NbTaY3La3O14 (P1, No. 1), (001) in-plane biaxial strain of +1.6% | PBEsol | distance from O to its farthest first-shell neighbor 2.472 Å | strain perpendicular to the (001) plane -0.897 %
ordered Mg0.5Cd0.5Se (R3m, No. 160), in the MgZnSe2 lattice | LDA | avg. NN distance rNN 2.459 Å | mean Cd-site bond distance (CN = 4) 2.508 Å
Mg4CdO5 (I4/mmm) | PW91 | theoretical min. direct gap 2.866 eV
Ni2Co3Si10 (R-3m, No. 166), uniaxially strained by -1% along [1-100] | r²SCAN+rVV10 | DOS near EF (about ±0.4 eV) 0.210 states/eV per atom
PbGeSTe (R3m) | revTPSS | me* 0.15 m₀
AlGaMn4B4 (C2/m, No. 12), (010) in-plane biaxial strain of +1.5% | revPBE | DOS near EF (about ±0.2 eV) 0.542 states/eV per atom | spin polarisation in the vicinity of the Fermi level 24.43 % | maximum spin magnetic moment on a single atom 0.504 μB
ordered Si0.875Ge0.125 (Cm, No. 8) | HSE06@PBE | theoretical min. direct gap 1.234 eV
Ni2Ge (P63/mmc, No. 194) | PBE | ΔHf -0.26 eV/atom; vs measured: Ni2Ge (Pnma): formation enthalpy -110.1 kJ/mol, or -0.3804 eV/atom
Li2H2OSe (Pm, No. 6) | r²SCAN+rVV10 (remark: doubtful) | reciprocal of the direction-averaged inverse hole effective mass 0.616 m₀
CoPdSi4 (P4/mmm, No. 123), (001) in-plane biaxial strain of +2.25% | PBEsol | DOS near EF (about ±0.2 eV) 0.206 states/eV per atom | strain energy per atom 5.401 meV atom⁻¹ | mean in-plane stress σ∥ (positive = tensile) 2.793 GPa
baddeleyite-type NbNO, (001) in-plane biaxial strain of +1.5% | HSE06@PBE | theoretical band gap 3.01 eV; vs measured: NbNO (P21/c): band gap 2.1 eV (film)
2H-Si0.5Ge0.5 | PBEsol | longitudinal wave speed cL in a polycrystal 6.337 km/s | polycrystalline shear wave velocity 3.791 km/s | Debye temperature (elastic) 449.6 K
TiPbO3 (Amm2, No. 38) | r2SCAN | crystallographic density Dx 8.004 g/cm³ | avg. NN distance rNN 1.989 Å | lattice parameter a 3.907 Å | unit cell dimension b 5.621 Å | c 5.726 Å; vs measured: TiPbO3 (P4mm): density 7.9 g/cm³ (single crystal)
AlGaCu2O4 (P-3m1, No. 164), (10-10) in-plane biaxial strain of +1.2% | MACE-MPA-0 (machine-learned potential) (remark: without LO-TO splitting) | highest optical phonon frequency at Γ 697 1/cm
Ga2Pt2Gd (P4/nmm, No. 129) | PBE+U | volume 18.9 Å^3/atom
YSc2In2N5 (Imm2), +2% biaxial strain in the (001) plane, other dimensions held | HSE06 | theoretical band gap 2.07 eV
Pb2TeO5 (C2/m, No. 12) | r2SCAN | volume 17.6 Å^3/atom; vs measured: Pb2TeO5 (Cc): volume 14.62 Å³/atom (diffraction)
HfGeO4 (Pmmn, No. 59) | MACE-MPA-0 (machine-learned potential) (remark: doubtful: it relaxed to a cell whose proportions differ from the given one's by over 8%) | volume 11.2 Å^3/atom; vs measured: HfGeO4 (I41/a): volume 10.34 Å³/atom (diffraction)
Fe2PtNi (P3m1) | PET-OMat-S (machine-learned potential) (remark: without LO-TO splitting) | highest optical phonon frequency at Γ 280 1/cm
HgCu2 (P-3m1) | PBE | theoretical band gap 0.00 eV
cubic perovskite AlLaO3, (110) in-plane biaxial strain of -3% | PBEsol | crystallographic density Dx 6.918 g/cm³ | avg. NN distance rNN 1.999 Å | shortest La nearest-neighbour distance 2.587 Å | distance from La to its farthest first-shell neighbor 2.713 Å | strain perpendicular to the (110) plane 1.734 %; vs measured: unstrained AlLaO3 (pseudocubic perovskite, R-3c): density 6.51 g/cm³ (single crystal, 298 K)
VTi3Si8 (Pmm2) | PBEsol | volume 13.6 Å^3/atom
HgCdMgTe3 (P3m1, No. 156) | r²SCAN+rVV10 (remark: without LO-TO splitting) | highest optical phonon frequency at Γ 258 1/cm
Ba3ZrTi2O9 (P4/mmm) | PBE | ΔHf -3.14 eV/atom